Pb3SnRu2O9 in P4/mmm, biaxially strained by +4.5% in the (001) plane, cell otherwise fixed by PBEsol -> electronic DOS in a window of about ±0.4 eV centered on the Fermi energy 0.397 states/eV per atom, DOS spin polarization near EF -2.94 %, maximum local spin moment 1.041 μ_B, strain energy per atom 58.48 meV/atom, ⟨σ∥⟩ (tension positive) 14.58 GPa
FePt2Ni in P4/mmm, ε_[001] = +1%, uniaxial by EAM (force field) -> cell volume per atom 12.7 A^3/atom
Zr2Ta2TiSe10 in P3m1 by RPBE (remark: doubtful: it includes the strain energy of another functional's geometry) -> ΔEf -0.97 eV per atom
InGaScAlO6 in Cm, +0.75% (001) biaxial strain by PBE -> theoretical lowest direct bandgap 2.670 eV
GaAlPAs in R3m by r2SCAN -> ΔEf -0.57 eV per atom
In2AsP in P-4m2, ε_[001] = -2%, uniaxial by PET-OMAD-S (machine-learned potential) -> cell volume per atom 26.6 A^3/atom
Ga5AlP6 in Cm, +2% (001) biaxial strain by PBEsol -> me* 0.16 m_e
GeSi3C4 in P3m1 by GW (G₀W₀@PBE) -> theoretical lowest direct bandgap 4.176 eV
YZnGaO4 in R3m, +1.6% biaxial strain in the (10-10) plane, other dimensions held by PBEsol (remark: doubtful) -> mh* (harmonic average over directions) 1.645 m_e
TiO2 in P6222 by PBE -> ρ 2.191 g/cc, ⟨dNN⟩ 1.822 Å, lattice constant a 5.756 Å, cell parameter along the c axis 6.327 Å, min. NN distance for Ti 1.822 Å; vs experimental value: TiO2 (rutile, P42/mnm): density = 4.25 g/cm³ (from X-ray cell)
TiTa2Nb2N5 in C2/m, -0.5% biaxial strain in the (001) plane by PBE -> lattice constant a 9.824 Å, b lattice parameter 4.331 Å, cell parameter along the c axis 6.927 Å, ρ 10.48 g/cc, ⟨dNN⟩ 2.140 Å, shortest N–X distance (X in the first shell) 2.103 Å
ZrPt3Se8 in C2/m, ε_[001] = -1.5%, uniaxial by PBE+D3(BJ) -> electronic DOS in a window of about ±0.4 eV centered on the Fermi energy 0.250 states/eV per atom, strain energy per atom 1.101 meV/atom, tension-positive uniaxial stress -1.164 GPa
KSn2AsBr2 in P-6m2 by PBE (remark: doubtful) -> C44 16.22 GPa, Voigt-Reuss-Hill Poisson ratio ν_VRH 0.311, longitudinal sound velocity vl (polycrystalline) 3.174 km s⁻¹, aggregate shear-wave velocity VS 1.661 km s⁻¹, θD from elastic constants 173.7 K
Fe in I4/mmm by r2SCAN -> electronic DOS in a window of about ±0.4 eV centered on the Fermi energy 1.099 states/eV per atom, maximum local spin moment 2.472 μ_B; vs experimental value: Fe (γ (fcc)): ordered moment = 0.7 μB (for Fe, precipitates in fcc copper, 1.5-4.6 K, neutron diffraction)
La2HgPbSi2 in Imm2 by PBEsol -> cell volume per atom 25.2 A^3/atom
rutile hafnium(IV) oxide, -2% (001) biaxial strain by PET-MAD-S 1.6+D3(BJ) (machine-learned potential) -> strain energy per atom 12.11 meV/atom, ⟨σ∥⟩ (tension positive) -7.995 GPa
Ti3PtSi4 in Pm by PBEsol -> lattice constant a 4.927 Å, b lattice parameter 3.717 Å, cell parameter along the c axis 6.349 Å, ρ 6.443 g/cc, ⟨dNN⟩ 2.466 Å, cell angle beta (conventional cell) 91.43 degrees
graphite (carbon) in P63/mmc, +2% (0001) biaxial strain by rev-vdW-DF2 -> cell volume per atom 9.1 A^3/atom; vs experimental value: unstrained C (P63/mmc): volume = 8.82 Å³/atom (diffraction)
In2GaSb3 in Imm2, ε_[100] = +2.4%, uniaxial by PET-OMat-S (machine-learned potential) -> lowest Γ-point phonon frequency excluding acoustic modes (imaginary reported as negative) 40.97 cm⁻¹
molybdic anhydride-II, +1.6% [010] uniaxial strain, lateral dimensions fixed by rVV10 (remark: without LO-TO splitting) -> highest Γ-point phonon frequency 992 cm⁻¹; vs experimental value: unstrained MoO3 (Pnma): highest zone-centre phonon = 996 cm⁻¹ (298 K, b_u Mo-O stretch, infrared)
zircon-type lutetium vanadate by PET-OMat-S (machine-learned potential) -> cell volume per atom 13.1 A^3/atom; vs experimental value: volume = 12.80 Å³/atom (298 K, diffraction)
tetragonal BiOBr in P4/nmm by HSE06@PBE -> theoretical bandgap 3.06 eV; vs experimental value: band gap = 2.8 eV (matlockite (PbFCl type), approximate)
orthorhombic NiGe in Pnma, -1% biaxial strain in the (010) plane by PBE -> cell volume per atom 13.6 A^3/atom; vs experimental value: unstrained NiGe (Pnma): volume = 13.40 Å³/atom (diffraction)
SnSi7 in P-43m, ε_[110] = +1.5%, uniaxial by GFN1-xTB (tight binding) (remark: without LO-TO splitting) -> highest Γ-point phonon frequency 438 cm⁻¹
CuCoNi in I4mm by EAM (force field) -> C44 104.3 GPa, Voigt-Reuss-Hill Poisson ratio ν_VRH 0.304, longitudinal sound velocity vl (polycrystalline) 5.315 km s⁻¹, aggregate shear-wave velocity VS 2.820 km s⁻¹, θD from elastic constants 418.5 K
HfZr3S2Se6 in Pm by GFN1-xTB (tight binding) (remark: doubtful: it relaxed to a cell whose proportions differ from the given one's by over 8%) -> cell volume per atom 24.0 A^3/atom
CuAlBr4 (cuprous aluminum tetrabromide) in C2/m by PBE+D3(BJ) (remark: doubtful) -> mh* (harmonic average over directions) 2.104 m_e
SrBaRhO4 in I4mm, +2.4% (001) biaxial strain by PBE (remark: doubtful) -> magnetic moment 0.13 μB per atom
ScInGa2O6 in R3, +2.4% (0001) biaxial strain by MACE-MPA-0 (machine-learned potential) -> cell volume per atom 11.5 A^3/atom
VPt2Se6 in C2/m, -4.5% (001) biaxial strain by r2SCAN+rVV10 -> theoretical bandgap 0.00 eV
GeSb2Se4 in R3m by rev-vdW-DF2 -> cell volume per atom 26.0 A^3/atom
ScBi2GaO6 in R3, fixed ScBi2AlO6 cell by PBE -> theoretical bandgap 3.06 eV